Simulation summary

| Formula | Symmetry | Case | lab value | Theory | Remark | Result |
|---|---|---|---|---|---|---|
| PtCu4Al2 | #160 | uniaxial strain ε = -0.8% along [0001] | - | GGA-PBEsol | - | average DOS within approximately ±0.2 eV of the Fermi level 0.331 states/eV per atom; strain energy Es 0.506 meV per atom; longitudinal stress in uniaxial tension (+) or compression (−) -1.465 GPa |
| WAl2 | #180 | lattice parameters set to WSi2 values | - | revTPSS | - | calculated band gap Eg 0.00 eV |
| Pb2HfTiO6 | P4/mmm | - | - | GGA-PBEsol | - | mean atomic volume 13.0 A^3/atom |
| SnPtTe4 | #10 | uniaxial strain ε = +2.4% along [010] | - | GGA-PBE | - | average DOS within approximately ±0.2 eV of the Fermi level 0.369 states/eV per atom; strain energy Es 3.814 meV per atom; longitudinal stress in uniaxial tension (+) or compression (−) 1.627 GPa |
| SrCdAsCl | #25 | - | - | GGA-PBEsol | - | formation energy -1.06 eV per atom |
| Ni3Cu | Cmmm | - | - | GGA-PBEsol | - | magnetic moment 0.34 Bohr magnetons per atom |
| W3Ta | #10 | - | - | EAM (force field) | - | compression modulus 278 GPa |
| MoPt5 | #8 | under biaxial strain of +3% in the (001) plane | - | LDA | - | average DOS within approximately ±0.2 eV of the Fermi level 0.931 states/eV per atom; strain energy Es 23.97 meV per atom; half-trace of the in-plane stress tensor (compression negative) 7.995 GPa |
| MnFeGe | P63/mmc | - | a = 4.104, c = 5.223 Å (MnGeNi type, hexagonal) | GGA-PBEsol | - | lattice parameter a 4.054 Å; unit-cell parameter c 4.970 Å; mass density 8.610 g/cm^3; mean distance to the closest neighbouring atom 2.389 Å; distance from manganese to the closest atom in its first coordination shell 2.485 Å; longest Mn–X distance (X = first-shell neighbor) 2.650 Å |
| ScCu2 | #139 | P = 2.5 GPa | ScCu2 (I4/mmm) at ambient pressure: melting point = 1263 K | GGA-PBEsol | - | average DOS within approximately ±0.2 eV of the Fermi level 0.384 states/eV per atom; ⟨vF⟩ 5.036 10⁵ m/s; melting temperature 1169 K |
| GeV3C3Sn | Pmm2 | - | - | LDA | doubtful: it includes the strain energy of another functional's geometry | formation energy 0.54 eV per atom |
| Cd3SeTe2 | #156 | - | - | GGA-PBE | - | Voigt–Reuss–Hill shear modulus 13.73 GPa; VRH-averaged elastic modulus E 36.72 GPa; second-order elastic constant C11 59.37 GPa; second-order elastic constant C12 28.05 GPa; second-order elastic constant C13 24.94 GPa |
| CoPt3GeSi3 | #6 | P = 8 GPa | - | WC | - | average DOS within approximately ±0.2 eV of the Fermi level 0.282 states/eV per atom |
| ordered Hg0.5Zn0.5S | #160 | lattice parameters set to CdZnS2 values | - | GGA-PBEsol | - | second-order elastic constant C33 124.6 GPa; second-order elastic constant C44 20.07 GPa; ν (Hill average) 0.360; longitudinal acoustic velocity (polycrystalline average) 4.003 km s⁻¹; transverse elastic wave velocity in the polycrystal 1.871 km s⁻¹; θD^el 224.1 K |
| TaNbSe5 | #6 | - | - | GGA-PBE | - | lattice parameter a 5.167 Å; unit-cell edge length b 5.009 Å; unit-cell parameter c 8.187 Å; mass density 5.521 g/cm^3; mean distance to the closest neighbouring atom 2.517 Å; lattice angle β of the conventional cell 108.3 deg |
| Pt3Zn3AlPb | Amm2 | - | - | LDA | doubtful: it includes the strain energy of another functional's geometry | formation energy -0.25 eV per atom |
| VZrSe4 | - | 2D form, under an in-plane biaxial strain of +3.6% | - | LDA | - | average DOS within approximately ±0.2 eV of the Fermi level 0.698 states/eV per atom; degree of spin polarisation around EF 90.35 %; largest atomic spin magnetic moment 1.099 μB |
| WMo2S4TeSe | - | 2D form, under an in-plane biaxial strain of +1.5% | - | GGA-PBEsol | - | calculated band gap Eg 1.46 eV |
| LuNbO4 | Cmmm | at 1.5 GPa | - | GGA-PBEsol | - | mean atomic volume 12.4 A^3/atom |
| SnPbSeTe | #123 | - | - | GGA-PBEsol | - | lowest zone-center optical phonon frequency (negative if imaginary) -71.42 cm⁻¹ |
| WMoSe4 | Pmma | +0.5% biaxial strain in the (001) plane | - | r²SCAN+D3(BJ) | - | mean atomic volume 20.7 A^3/atom |
| Na2H3CO4F | #11 | under biaxial strain of +2% in the (010) plane | - | r²SCAN | - | lattice parameter a 5.119 Å; unit-cell edge length b 6.135 Å; unit-cell parameter c 7.247 Å; mass density 2.195 g/cm^3; mean distance to the closest neighbouring atom 1.365 Å; distance from sodium to the closest atom in its first coordination shell 2.340 Å |
| Co2AgAl | #225 | - | - | LAK | - | magnetic moment 0.65 Bohr magnetons per atom |
| B4P2AsSb | #8 | - | - | PET-MAD-S 1.6 (machine-learned potential) | - | compression modulus 141 GPa |